Calculated properties

crystal	space group	system	lab value	functional	remark	result
delafossite AlAgO2	#166	[1-100] axis strained uniaxially by -0.8%	-	SOGGA11	-	energy relative to the unstrained cell 0.769 meV/atom; uniaxial stress, positive in tension -2.141 GPa
Cs2UO4	Cmmm	+3% uniaxial strain along [100]	-	DD-r2SCANH	-	calculated smallest direct gap 5.972 eV
rhombohedral InBiCl6	#148	-	-	MS2	-	calculated band gap 2.89 eV
tetragonal MgPb3S4	#123	+3% biaxial strain in (001), no Poisson relaxation	-	MACE-MPA-0 (machine-learned potential)	-	energy relative to the unstrained cell 16.15 meV/atom; mean in-plane stress, positive in tension 3.120 GPa
tetragonal Ni3Co	#129	-	Ni3Co (Fm-3m): saturation moment per atom 0.9 μB (extrapolated to 0 K and infinite field, magnetic induction)	PBEsol+SOC	-	net magnetic moment 0.86 μB per atom
monoclinic Al2InAs2Sb	#8	-	-	r2SCAN meta-GGA	-	formation energy -0.43 eV per atom
Al2GeSe	I-42d	-1.6% biaxial strain in the (001) plane	-	optB88-vdW	-	hole mass (harmonic mean over directions) 0.501 m_e; energy relative to the unstrained cell 3.392 meV/atom; mean in-plane stress, positive in tension -1.452 GPa
trigonal MnScCsI6	#149	biaxially strained by +3% in the (0001) plane	-	HSE06 hybrid DFT	-	calculated band gap 3.16 eV
hexagonal Ir6MnTi	#187	-	-	OFR2	-	net magnetic moment 0.19 μB per atom
antiperovskite Ca3SnO	Pm-3m	+0.75% biaxial strain in the (110) plane	unstrained Ca3SnO (Pm-3m): volume 22.59 Å³/atom (diffraction)	SevenNet-l3i5 (machine-learned potential)	-	volume 23.0 Å³ per atom
NiAs-type ScTe	P63/mmc	-	-	DFT-LDA	doubtful	mean Fermi velocity 3.115 10⁵ m/s
Rh5Co	P-3m1	-0.5% biaxial strain in the (0001) plane	-	PBEsol+DMFT	-	calculated band gap 0.00 eV
tetragonal AlNiIrNb	#131	-	-	r2SCAN meta-GGA	-	formation energy -0.53 eV per atom
hexagonal Mo2NbHfS8	#187	-	-	r2SCAN+D3(BJ)	-	density 5.185 g/cm³; mean distance to the nearest neighbour 2.454 Å; lattice constant a 3.297 Å; lattice constant c 24.49 Å; mean distance from the Hf site to its 6 nearest neighbours 2.492 Å
LiLa2FeO6	R-3	-1.5% uniaxial strain along [0001]	-	WC	not the ground state	largest spin moment on one atom 2.276 μB
monoclinic Ni2Pd2CoMn	#10	[010] axis strained uniaxially by -1.5%	-	r2SCAN meta-GGA	-	density of states within about 0.2 eV of the Fermi level 0.616 states/eV per atom; spin polarisation near the Fermi level -51.59 %; largest spin moment on one atom 3.734 μB; energy relative to the unstrained cell 1.476 meV/atom; uniaxial stress, positive in tension -2.749 GPa
monoclinic Cd2Hg2S2TeSe	#8	Cm ordering	-	HSE06 hybrid DFT	-	calculated band gap 0.16 eV
Pd7Au2	P-31m	-	-	SevenNet-l3i5 (machine-learned potential)	-	elastic constant C44 36.15 GPa; Poisson's ratio (Hill average) 0.380; longitudinal speed of sound in a polycrystal 4.059 km/s; transverse speed of sound in a polycrystal 1.787 km/s; elastic Debye temperature 238.2 K
cubic CaZrO3	Pm-3m	-	volume 12.99 Å³/atom (diffraction)	HSE06 hybrid DFT	-	volume 13.8 Å³ per atom
orthorhombic TiBrI2	#40	[010] axis strained uniaxially by +3%	-	r2SCAN+D3(BJ)	-	lattice constant a 6.497 Å; lattice constant b 7.242 Å; lattice constant c 11.94 Å; density 4.510 g/cm³; mean distance to the nearest neighbour 2.689 Å; shortest distance from I to its first shell of neighbours 2.783 Å
tetragonal W2B	#140	at 6 GPa	-	DFT-LDA	-	density of states within about 0.2 eV of the Fermi level 0.582 states/eV per atom
monoclinic In3YLa2S6	#12	-	-	HSE06 hybrid DFT	-	mean electron effective mass 0.75 electron masses
rhombohedral Sn4Cu2In	#166	-	-	BEEF-vdW	doubtful: it includes the strain energy of another functional's geometry	formation energy 0.07 eV per atom
orthorhombic ordered Ge0.5Si3.5C	#44	+2.25% [010]/[001] shear strain	-	HSE12s	-	density of states within about 0.2 eV of the Fermi level 0.043 states/eV per atom; energy relative to the unstrained cell 2.833 meV/atom; shear stress 2.586 GPa